Computed values

| compound | symmetry | experiment | theory | remark | result |
|---|---|---|---|---|---|
| beta-Nb$_{3}$Br$_{8}$ | - | - | HSE06 hybrid DFT | in its own antiferromagnetic order | magnetic moment 0.00 μB/atom |
| thenardite-type Ag$_{2}$SO$_{4}$ | - | - | r²SCAN+D3 | - | calculated least direct gap 1.96 eV |
| hexagonal close-packed Zn | - | volume 15.21 Å³/atom (diffraction) | OFR2 | - | volume 14.2 Å³/atom |
| alpha-AgGaO2 | R-3m | - | BLYP | - | isotropic shear modulus 46.8 GPa; isotropic Young's modulus 125 GPa; isotropic Poisson's ratio 0.331; elastic constant C11 199 GPa; elastic constant C12 77.5 GPa; elastic constant C13 57.5 GPa |
| TiB | Pnma | formation enthalpy -160 kJ/mol, or -0.829 eV/atom (298 K) | vdW-DF3-opt2 | - | formation energy -0.86 eV/atom |
| MgBr2 | P-3m1 | formation enthalpy -524.2 kJ/mol (powder, 298 K, solution calorimetry) | DFT-LDA | - | formation energy -1.52 eV/atom |
| B2 ScCu | Pm-3m | a = 3.257 Å (experimental lattice constant quoted from earlier work) | optB88-vdW | - | lattice constant a 3.241 Å |
| CaFe4Sb12 | Im-3 | - | BEEF-vdW | - | volume 23.4 Å³/atom |